SnNaP (space group No. 160) by PBEsol+D3 -> average volume per atom 24.8 Å3/atom
FrLuS2 (space group P63/mmc) by PET-MAD-S 1.6 (machine-learned potential) -> average volume per atom 28.7 Å3/atom
Cd3WN4 (space group I-42m) by DFT-PBEsol -> average volume per atom 15.0 Å3/atom
NaBiTi2O6 (space group Imm2) by DFT-HSE06 (remark: doubtful: this method may have relaxed the cell to another structure than the given one) -> average volume per atom 12.0 Å3/atom
H3OCl (space group No. 160) by HSE06+D3 (remark: doubtful: two programs disagree under rVV10) -> average volume per atom 11.6 Å3/atom
Ru6WNbSi4 (space group No. 139), uniaxial [001] strain of +0.5% by DFT-PBEsol -> average volume per atom 13.2 Å3/atom
TaBi2NaO6 (space group No. 146), +1.5% (10-10) biaxial strain by DFT-r2SCAN -> average volume per atom 14.6 Å3/atom
Al4Ga3ZnCa2 (space group No. 115) by PET-OMAD-S (machine-learned potential) -> average volume per atom 19.4 Å3/atom
VCrB (space group Ima2) by optB88-vdW -> average volume per atom 9.9 Å3/atom
TiTe3 (space group No. 11), at a pressure of 4 GPa by r2SCAN+D3(BJ) -> average volume per atom 24.9 Å3/atom
Zn2SSe (space group No. 156), -0.5% (0001) biaxial strain by Stillinger-Weber (force field) -> average volume per atom 21.3 Å3/atom
Ag2Pb2BrCl5 (space group Cm) by DFT-PBEsol -> average volume per atom 32.1 Å3/atom
SnPb3Se4 (space group No. 12) by DFT-r2SCAN -> average volume per atom 28.9 Å3/atom
Al3W3NbTa2Ti3 (space group No. 44) by DFT-PBEsol -> average volume per atom 16.1 Å3/atom
InTi3Si2 (space group No. 123) by PET-OMAD-S (machine-learned potential) -> average volume per atom 15.5 Å3/atom
B2AsN (space group No. 115), +1% (001) biaxial strain by rev-vdW-DF2 -> average volume per atom 9.8 Å3/atom
Ca2CN2F2 (space group No. 164) by revTPSS -> average volume per atom 14.4 Å3/atom
Rh2Nb (space group No. 194) by DFT-PBEsol -> average volume per atom 14.9 Å3/atom
GaAl2Zn6V3 (space group No. 12), at a pressure of 6 GPa by DFT-PBEsol -> average volume per atom 13.0 Å3/atom
CuS (space group No. 186), +1.2% (0001) biaxial strain by DFT-r2SCAN -> average volume per atom 17.4 Å3/atom; vs measured: unstrained CuS (P63/mmc): volume = 16.82 Å³/atom (55 K, diffraction)
TaTiC2 (space group No. 164) by DFT-r2SCAN -> average volume per atom 10.7 Å3/atom
CrYF6 (space group No. 148) by DFT-r2SCAN -> average volume per atom 16.9 Å3/atom
Si2CGe (space group No. 156), +1.6% (0001) biaxial strain by DFT-r2SCAN -> average volume per atom 15.6 Å3/atom
Al2NP (space group No. 156), -0.5% (0001) biaxial strain by PET-OMAD-S (machine-learned potential) -> average volume per atom 14.8 Å3/atom
InTiSeS (space group No. 160) by BEEF-vdW -> average volume per atom 22.9 Å3/atom
Ag2LiSi (space group No. 225) by WC -> average volume per atom 14.9 Å3/atom
TlLi2SbO4 (space group No. 121) by HISS+SOC -> average volume per atom 14.3 Å3/atom
Rb2K2CsF5 (space group No. 12), uniaxial [001] strain of -1% by r2SCAN+D3(BJ)-ATM -> average volume per atom 21.5 Å3/atom
Al3Pd2La (space group No. 191) by DFT-HSE06 -> average volume per atom 18.6 Å3/atom; vs measured: volume = 18.51 Å³/atom (diffraction)
Mn6Bi3SeS2 (space group C2/m) by DFT-HSE06 -> average volume per atom 22.0 Å3/atom
GaAlAg2Se2Te2 (space group No. 5) by DFT-HSE06 -> average volume per atom 27.9 Å3/atom
chalcopyrite InCuTe2, -0.5% (110) biaxial strain by DFT-HSE06 -> average volume per atom 30.4 Å3/atom; vs measured: unstrained InCuTe2 (I-42d): volume = 29.33 Å³/atom (diffraction)